Computed values

AlSc2K3Sb3H3 (R3) | r2SCAN meta-GGA | static dielectric constant 10.2
MoO3-II (P21/m), +4.5% biaxial strain in the (001) plane, other dimensions held | rVV10 | theoretical band gap 2.23 eV [experiment: unstrained MoO3 (orthorhombic layered, Pnma): band gap 3.0 eV]
SnPtS3Se (P3m1) | HSE06+D3(BJ) | theoretical band gap 1.15 eV
Ti2CuB2 (P4/mbm) | optB86b-vdW | density of states within about 0.2 eV of the Fermi level 0.559 states/eV per atom
Zn6AuCu2Nb3 (Cmmm) | optB88-vdW | density of states within about 0.4 eV of the Fermi level 0.405 states/eV per atom | energy of mixing from NbCuZn2 and NbAuZn2 in the P4/mmm structure 1.067 meV/atom
Ba3OS2 (P-3m1) | HSE06 hybrid DFT | formation energy -2.32 eV/atom
ZnCd3SeTe3 (R3m), (10-10) biaxial strain, ε = -1.5% | HSE06 hybrid DFT | theoretical smallest direct gap 1.265 eV | energy relative to the unstrained cell 3.268 meV/atom | mean in-plane stress, positive in tension -1.093 GPa
HgCd5O6 (C2/m) | r2SCAN meta-GGA | lowest optical phonon at the zone centre (negative if imaginary) 83.72 cm⁻¹
Cu5S2SeTe2 (R3m) | PET-OMat-S (machine-learned potential) | shear modulus (Hill average) 10.74 GPa | Young's modulus (Hill average) 30.61 GPa | elastic constant C11 76.88 GPa | elastic constant C12 62.48 GPa | elastic constant C13 57.69 GPa | elastic constant C33 109.8 GPa
VNbSiGe (Pmm2) | HSE06 hybrid DFT | density of states within about 0.2 eV of the Fermi level 0.384 states/eV per atom | mean Fermi velocity 5.464 10⁵ m/s | shear modulus (Hill average) 68.96 GPa | Young's modulus (Hill average) 182.8 GPa | Poisson's ratio (Hill average) 0.326 | longitudinal speed of sound in a polycrystal 6.265 km/s
CuAu-ordered AlGaN2 (P-4m2) | r²SCAN+D3(BJ) | volume 10.8 Å³/atom
V4Mg2CN (P-3m1) | HSE12s | density of states within about 0.2 eV of the Fermi level 0.421 states/eV per atom
ZnHg3Se4 (R3m) | SevenNet-0 (machine-learned potential) (remark: without LO-TO splitting) | highest zone-center phonon 188 cm-1
Ni7Co (Cmmm) | MACE-MPA-0 (machine-learned potential) | bulk modulus 218 GPa
Mg5Si (P-62m) | PET-MAD-S 1.6 (machine-learned potential) | shear modulus (Hill average) 13.79 GPa | Young's modulus (Hill average) 37.21 GPa | elastic constant C11 61.64 GPa | elastic constant C12 34.07 GPa | elastic constant C13 27.46 GPa | elastic constant C33 68.44 GPa
SnBi12O20 (I23) | HISS | bulk modulus 63 GPa
ScBiO4 (Cmmm) | DFT-LDA | volume 12.5 Å³/atom
IrSi2 (I4/mcm) | BLYP+SOC | density of states within about 0.2 eV of the Fermi level 0.278 states/eV per atom
RuB (P63/mmc) | AM05 | density of states within about 0.2 eV of the Fermi level 0.813 states/eV per atom | mean Fermi velocity 3.676 10⁵ m/s
IrV2C (R3m), +1% [11-20] uniaxial strain | r²SCAN+SOC | density of states within about 0.2 eV of the Fermi level 0.497 states/eV per atom | mean Fermi velocity 3.133 10⁵ m/s
AlIn4CuTe8 (P-42m) | r²SCAN+rVV10+SOC | volume 33.5 Å³/atom
V2TiC2N (C2) | vdW-DF-cx | density of states within about 0.4 eV of the Fermi level 0.567 states/eV per atom
AlMgCa (P-62m) | DFT-LDA (remark: doubtful) | density of states within about 0.2 eV of the Fermi level 0.545 states/eV per atom
La4Cu2LiZnSi4 (Imm2) | DFT (PBEsol) (remark: doubtful: the cell and its end members may not have kept one structure) | energy of mixing from La2CuZnSi2 and La2CuLiSi2 in the P-6m2 structure 0.707 meV/atom
SrMgS2O8 (P-3m1) | HSE06 hybrid DFT | density 3.167 g/cm³ | mean distance to the nearest neighbour 1.618 Å | lattice constant a 5.120 Å | lattice constant c 7.023 Å | mean distance from the Mg site to its 6 nearest neighbours 2.054 Å
SrZrO3 (Pnma), +2% biaxial strain in the (001) plane, other dimensions held | r²SCAN+D3(BJ)-ATM+SOC | theoretical smallest direct gap 4.154 eV
LiTaO2 (P63/mmc) | DFT (PBEsol) | density 9.681 g/cm³ | mean distance to the nearest neighbour 2.110 Å | lattice constant a 2.887 Å | lattice constant c 10.45 Å | mean distance from Ta to its 6 nearest neighbours 2.133 Å
PdSeO4 (C2/c) | DFT (PBEsol) | lattice constant a 7.770 Å | lattice constant b 6.445 Å | lattice constant c 7.684 Å | density 4.356 g/cm³ | mean distance to the nearest neighbour 1.733 Å | β of the conventional cell 98.87 ° [experiment: a = 8.171, b = 5.286, c = 8.115 Å (single crystal, single-crystal X-ray diffraction, on the paper's own axes)]
BiY6O12 (R-3), -2.4% [0001] uniaxial strain | r2SCAN meta-GGA | lattice constant a 9.975 Å | lattice constant c 9.117 Å | density 5.925 g/cm³ | mean distance to the nearest neighbour 2.177 Å | shortest distance from Bi to its first shell of neighbours 2.100 Å | longest distance from Bi to its first shell of neighbours 2.100 Å
PtRuO4 (Cmmm), under 4 GPa | HSE12s+SOC (remark: doubtful) | theoretical band gap 1.16 eV
SnGaAgS4 (I-4) | DFT (PBEsol) (remark: without LO-TO splitting) | highest zone-center phonon 346 cm-1
CdMgS2 (R3m) | PBEsol+D3(BJ) | theoretical band gap 2.04 eV